First-principles data

crystal & symmetry & case & functional & remark & result & measured \\
\hline
OsRhAl$_{2}$(110) surface & Fm$\bar{3}$m, No. 225 & 4.2 Å slab & PBEsol & - & average distance from each atom to its closest neighbor 2.565 Å; film thickness (nucleus to nucleus) 2.192 Å; minimum atomic pair distance r$_{min}$ 2.555 Å & - \\
Bi$_{2}$Te$_{3}$ & R$\bar{3}$m, No. 166 & nanosheet, thickness 1 layer & PBE+D3 & - & theoretical E$_{gap}$ 1.12 eV & Bi2Te3 (rhombohedral tetradymite, R-3m): band gap = 0.14 eV (film, 10 layers, 300 K, ARPES) \\
NaMnFeAs$_{2}$ & Cmme, No. 67 & - & PBEsol & - & atomic volume 17.1 Å³/atom & - \\
RbRu$_{2}$Ge$_{2}$(010) surface & Fddd, No. 70 & 8.0 Å slab & PBE & - & γ$_{surf}$ 1.13 J m-2 & - \\
Na$_{6}$SbBi & P$\bar{6}$m2, No. 187 & - & PET-MAD-S 1.6+D3(BJ) (machine-learned potential) & - & atomic volume 28.9 Å³/atom & - \\
Sn$_{2}$PtS$_{3}$Se$_{3}$ & Cm, No. 8 & nanosheet, layer count 2 & PBE & doubtful & EA 4.69 eV & - \\
ordered Cd$_{0.5}$Zn$_{0.5}$S & P3m1, No. 156 & - & PET-OMat-S (machine-learned potential) & - & atomic volume 23.1 Å³/atom & - \\
In$_{3}$Cu$_{5}$O$_{4}$ & P2, No. 3 & - & PBE & - & atomic volume 17.3 Å³/atom & - \\